DFT (r2SCAN) gives CaFeOS (space group P2_1) a net magnetization of 0.00 μB/atom.

HSEsol gives Y2Co2Cu (space group Immm) a net magnetization of 0.38 μB/atom.

PET-OMat-S (machine-learned potential) predicts that KMg2Cd2As3 (space group R-3m) has a VRH shear modulus G of 20.90 GPa, an isotropic Young's modulus in the Voigt–Reuss–Hill (VRH) scheme of 51.87 GPa, a C11 of 77.10 GPa, a C12 of 29.58 GPa, a C13 of 12.58 GPa and a C33 of 49.37 GPa.

PBEsol+SOC gives CaTaN2 (space group R-3m) (remark: doubtful: it includes the strain energy of another functional's geometry) a formation enthalpy of -1.39 eV per atom. In experiments on it, the formation enthalpy is -643.7 kJ/mol (powder, high-temperature oxide melt drop solution calorimetry).

DFT (PBEsol) predicts that Hf2Se (space group P6_3/mmc) has a mean atomic volume of 20.3 Å^3/atom.

spline MEAM (force field) predicts that Si (space group Ia-3) (+1% biaxial strain in the (110) plane) has a mean atomic volume of 17.2 Å^3/atom. Experimentally, unstrained Si (Ia-3) has a volume of 18.26 Å³/atom (diffraction).

HSE06+BSE predicts that wurtzite AlN (uniaxial strain ε = +1% along [0001]) has a refractive index at 589 nm including excitonic effects of 2.231. Measurements on unstrained AlN (P63mc) find a refractive index of 2.15 (at 413.3 nm).

PET-OMat-S+D3(BJ) (machine-learned potential) gives Ca2SnO4 (space group Pbam) (at p = 3 GPa) a mean atomic volume of 12.9 Å^3/atom. Experiment gives Ca2SnO4 (Pbam) at ambient pressure a volume of 13.02 Å³/atom (diffraction).

DFT (PBEsol) gives HIrS2 (space group R3m) an average electron effective mass of 0.48 m0.

PET-OMat-S (machine-learned potential) gives ordered Mo0.25W0.75 (space group Immm) (+1% biaxial strain parallel to (010)) (remark: without LO-TO splitting) a maximum zone-center phonon frequency (no LO-TO splitting) of 240 1/cm.

hybrid DFT (HSE06) gives ordered Ga2Te2.5Se0.5 (space group P1) a formation enthalpy of -0.47 eV per atom.

DFT (r2SCAN) gives In3Ga3Sb2P4 (space group Cm) an average electron effective mass of 0.08 m0.

DFT (r2SCAN) predicts that Nb2W2CN3 (space group Pm) has a λ_e-ph of 0.271 and an electron MFP at room temperature of 10.84 nm.

r2SCAN+D4 gives NaCl2 (space group I4/mmm) (remark: without LO-TO splitting) a maximum zone-center phonon frequency (no LO-TO splitting) of 465 1/cm.

DFT (PBEsol) predicts that Hf2CSi (space group Pmn2_1) (remark: without LO-TO splitting) has a maximum zone-center phonon frequency (no LO-TO splitting) of 583 1/cm.

DFT (PBEsol) gives InGaZnO4 (space group Imma) a calculated band gap of 1.62 eV. Experiment gives InGaZnO4 (phase not stated) a band gap of 3.4 eV.